First-principles data

With PBEsol, we obtain for hcp Rb a V/N of 86.4 Å³/atom. Experimentally, Rb (Im-3m) has a volume of 88.56 Å³/atom (90 K, diffraction). With r²SCAN, we obtain for Pb3SnS2Te2 in P4/mmm a V/N of 30.6 Å³/atom. Calculations on SnGe in R-3m (+2.25% uniaxial strain along [11-20]) with GFN1-xTB (tight binding) yield a V/N of 28.6 Å³/atom. With PW91, we obtain for nickeline (NiAs) in P6<sub>3</sub>/mmc, #194 a V/N of 14.8 Å³/atom. Measurements on NiAs (P63/mmc) find a volume of 14.07 Å³/atom (diffraction). Calculations on monoclinic GaPS2Te2 in C2 with PBE+D3(BJ) yield a V/N of 28.2 Å³/atom. With RPBE, we obtain for CoCd<sub>3</sub>Se<sub>2</sub>S<sub>2</sub> in Amm2, #38 (FM) a V/N of 26.7 Å³/atom. Calculations on Al<sub>3</sub>Cu<sub>2</sub>Pt in Fmm2, #42 with r²SCAN yield a V/N of 14.0 Å³/atom. Calculations on AlSb in F-43m with PBEsol yield a V/N of 29.1 Å³/atom. Measurements on it find a volume of 28.86 Å³/atom (diffraction). Calculations on Sn<sub>2</sub>AgAu<sub>2</sub> in P3m1, #156 with PBE yield a V/N of 23.3 Å³/atom. With EAM (force field), we obtain for Ni<sub>2</sub>Co<sub>5</sub>Fe<sub>7</sub> in P2/m, #10 (-1% (001) biaxial strain) a V/N of 11.3 Å³/atom. Calculations on Mg2CdZnO4 in P3m1 (at 1.5 GPa) with LDA yield a V/N of 12.3 Å³/atom. With LAK, we obtain for Ge<sub>2</sub>SiC in P3m1, #156 a V/N of 18.7 Å³/atom. Calculations on Ca2ZrSnO6 in P4/mmm (at 7.5 GPa) with PBE yield a V/N of 13.1 Å³/atom. With PBE+D3(BJ), we obtain for NbW3S7Se in Pm a V/N of 17.9 Å³/atom. With PET-OMat-S (machine-learned potential), we obtain for B2NP in R3m a V/N of 8.8 Å³/atom. With PBEsol, we obtain for Sr2TiFeO6 in P4/mmm a V/N of 11.3 Å³/atom. With PBE, we obtain for Pb2HfTiO6 in P4mm (at 15 GPa) a V/N of 12.5 Å³/atom. Calculations on HfSe<sub>2</sub> in P2<sub>1</sub>/c, #14 (+2% (100) biaxial strain) with PET-OMAD-S (machine-learned potential) yield a V/N of 22.6 Å³/atom. With SevenNet-l3i5+D3(BJ) (machine-learned potential), we obtain for tetragonal HfSrO<sub>3</sub> in I4/mcm, #140 a V/N of 13.7 Å³/atom. Calculations on delta-HfN with PBE (remark: doubtful) yield a V/N of 11.8 Å³/atom. When it is measured, the volume is 11.53 Å³/atom (diffraction). With PBE, we obtain for PbCaTi2O6 in P4/mmm a V/N of 12.1 Å³/atom. With BLYP, we obtain for NbTi<sub>2</sub>N<sub>3</sub> in P-3m1, #164 a V/N of 10.4 Å³/atom. With MACE-MPA-0 (machine-learned potential), we obtain for GeScSbTe4 in I-4m2 (+0.75% uniaxial strain along [001]) a V/N of 31.2 Å³/atom. With r2SCAN+D3(BJ), we obtain for NbMo3S8 in Pmm2 (+1.2% biaxial strain in the (010) plane) a V/N of 18.5 Å³/atom. With PBEsol, we obtain for zinc-blende GaN in F-43m a V/N of 11.8 Å³/atom. As measured, GaN (P63mc) has a volume of 11.52 Å³/atom (diffraction). Calculations on ordered Hg<sub>0.5</sub>Zn<sub>0.5</sub>F<sub>2</sub> in Cmmm, #65 with LDA yield a V/N of 13.5 Å³/atom. With LDA, we obtain for SnPbP<sub>2</sub> in P-6m2, #187 a V/N of 26.1 Å³/atom. With PBE, we obtain for ordered Si<sub>0.5</sub>Ge<sub>0.5</sub>O<sub>2</sub> in Cmmm, #65 (under uniaxial strain of +1.5% in the [001] direction) a V/N of 8.9 Å³/atom. Calculations on PbMoCSn in Pmm2, #25 with PBE yield a V/N of 22.5 Å³/atom. With Stillinger-Weber (force field), we obtain for Zn<sub>7</sub>Se<sub>2</sub>Te<sub>5</sub> in R3m, #160 (-1.6% (0001) biaxial strain) a V/N of 26.2 Å³/atom. With MACE-MPA-0+D3(BJ) (machine-learned potential), we obtain for ordered GaTe<sub>0.5</sub>Se<sub>0.5</sub> in P3m1, #156 (under uniaxial strain of -0.8% in the [11-20] direction) a V/N of 26.8 Å³/atom. With PBEsol, we obtain for ordered Hg<sub>0.5</sub>Zn<sub>0.5</sub>S<sub>0.5</sub>Se<sub>0.5</sub> in R3m, #160 (+3% (0001) biaxial strain) a V/N of 24.7 Å³/atom.